Calculated properties

B2 NiMn by DFT (PBE) -> lattice constant a 2.918 Å, density 7.593 g/cm³, mean distance to the nearest neighbour 2.527 Å, shortest distance between two atoms 2.527 Å [experiment: a = 2.98 Å (diffraction)]
Bi₂O₂Se (I4/mmm, no. 139), neutral Bi-on-Se antisite, 25-atom supercell, elemental reference states by PBE+D3(BJ) (remark: doubtful: it includes the strain energy of another functional's geometry) -> formation energy 2.38 eV
Cs2AgInCl6 double perovskite (Fm-3m) by HSE06 hybrid DFT -> theoretical band gap 2.29 eV
Cd₅SSe₂Te₂ (R3m, no. 160) by PET-OMAD-S+D3(BJ) (machine-learned potential) -> volume 28.7 Å³ per atom